Computed values

Pr2O2(CO3) (space group Cmcm) by HSE06 (remark: 4f levels left out) -> computed minimum direct energy gap 5.46 eV
K4 S11 Ta2 (space group No. 2) by r2SCAN+rVV10 -> computed minimum direct energy gap 1.95 eV, computed E_gap with SO coupling 1.90 eV
Co1 O6 Te1 W1 (space group No. 18) by HSE06 -> computed minimum direct energy gap 4.25 eV, computed E_gap with SO coupling 4.03 eV
Ca1 F8 Li1 Pa1 (space group No. 82) by r²SCAN -> computed minimum direct energy gap 4.82 eV, computed E_gap with SO coupling 4.43 eV
O12 Sb4 Sn1 (space group No. 139) by r²SCAN -> computed minimum direct energy gap 1.65 eV, computed E_gap with SO coupling 1.55 eV
Cl5 Cs1 Cu1 La1 (space group No. 15) by r2SCAN+rVV10 -> computed minimum direct energy gap 2.52 eV
LiCuZrSeS2 (space group Cmcm) by HSE06 -> computed minimum direct energy gap 0.92 eV, computed E_gap with SO coupling 0.92 eV
HgIn2S4 (space group Fd-3m) by GW (G0W0 from r2SCAN) -> computed minimum direct energy gap 1.74 eV, Z(VBM) 0.75, CBM quasiparticle weight Z 0.79, computed E_gap with SO coupling 1.49 eV, computed spin-orbit-corrected direct band-gap energy 1.71 eV [experimental value: smallest direct gap = 1.75 eV (optical reflection), band gap = 1.64 eV (300 K, optical transmission)]
O6 Rb2 Te1 Ti1 (space group No. 146) by HSE06 -> computed minimum direct energy gap 3.91 eV, computed E_gap with SO coupling 3.91 eV, computed spin-orbit-corrected direct band-gap energy 3.91 eV
Rb3Nd2YO6 (space group C2/m) by r²SCAN (remark: 4f levels left out) -> computed minimum direct energy gap 3.96 eV
Cl4 Cu2 Fr1 Li1 (space group No. 23) by HSE06 -> computed minimum direct energy gap 4.54 eV, computed E_gap with SO coupling 3.93 eV, computed spin-orbit-corrected direct band-gap energy 4.52 eV
Br4 K1 Mn1 Na1 (space group No. 11) by HSE06 -> computed minimum direct energy gap 4.64 eV
Cs2 O12 Pa1 U3 (space group No. 166) by HSE06 -> computed minimum direct energy gap 1.83 eV
Cl8 Ga2 K1 U1 (space group No. 10) by r2SCAN+rVV10 -> computed minimum direct energy gap 0.90 eV, computed E_gap with SO coupling 0.71 eV
Ag1 S1 Te1 Y1 (space group No. 4) by HSE06 -> computed minimum direct energy gap 1.48 eV, computed E_gap with SO coupling 1.38 eV, computed spin-orbit-corrected direct band-gap energy 1.41 eV
BaCaPdO3 (space group C2/m) by HSE06 -> computed minimum direct energy gap 2.40 eV, computed E_gap with SO coupling 2.10 eV